Calculated properties

- Y3CuTe5 (Cmcm): r2SCAN meta-GGA E$_{form}$ -1.40 eV atom⁻¹
- W-Ru-Ir compound WRuIr$_{2}$ (No. 63): r2SCAN meta-GGA cell volume per atom 14.3 Å^3/atom
- CuCoIn$_{2}$Se$_{5}$ (copper cobalt indium selenide) (No. 63): r2SCAN+rVV10 magnetic moment per atom 0.00 μ_B/atom
- AsN$_{3}$Zn$_{2}$ (No. 44): HSE06 hybrid DFT calculated band gap 1.66 eV
- DyVO$_{4}$ (dysprosium vanadium oxide) (No. 60): HSE06 hybrid DFT (remark: 4f levels left out) calculated band gap 4.44 eV [experimental value: DyVO4 (I41/amd): band gap = 3.72 eV (powder, diffuse reflectance)]
- TlBaF$_{5}$ (thallium barium fluoride) (No. 62): r2SCAN+rVV10 magnetic moment per atom 0.00 μ_B/atom
- Na$_{2}$PdTe$_{2}$ (sodium palladium telluride) (No. 36): r2SCAN+rVV10 E$_{form}$ -0.78 eV atom⁻¹
- PdGa$_{2}$O$_{5}$ (palladium gallium oxide) (No. 12): r2SCAN+rVV10 E$_{form}$ -1.50 eV atom⁻¹
- LaY2GaO6 (Pmmm): r2SCAN meta-GGA calculated min. direct gap 2.46 eV
- Ti-Mn compound Ti$_{4}$Mn (No. 198): r2SCAN meta-GGA K$_{0}$ 101 GPa
- ordered U$_{2}$Co$_{2}$Ga$_{0.5}$Al$_{0.5}$ (No. 83): r2SCAN meta-GGA E$_{form}$ -0.16 eV atom⁻¹
- Be$_{2}$O$_{4}$Si (No. 11): r2SCAN meta-GGA cell volume per atom 9.2 Å^3/atom [experimental value: Be2O4Si (R-3): volume = 8.85 Å³/atom (diffraction)]
- MnCr$_{2}$VTe$_{4}$ (manganese chromium vanadium telluride) (No. 2): r2SCAN meta-GGA (remark: the magnetic order is undecided) largest atomic magnetic moment 4.36 Bohr magnetons, spontaneous magnetization 0.00 T, lowest energy among non-FM spin configurations, referenced to FM -43 meV per magnetic atom
- L21 Fe$_{2}$GaTi: r2SCAN meta-GGA E$_{form}$ -0.19 eV atom⁻¹
- MnSe2 (Pnnm): r2SCAN+rVV10 cell volume per atom 21.9 Å^3/atom [experimental value: MnSe2 (Pa-3): volume = 22.02 Å³/atom (diffraction)]
- Rb$_{6}$Co$_{2}$O$_{7}$ (rubidium cobalt oxide) (No. 14): a test of r2SCAN's magnetic order (no splitting calculated) average altermagnetic spin splitting (HSE06) 0.000 eV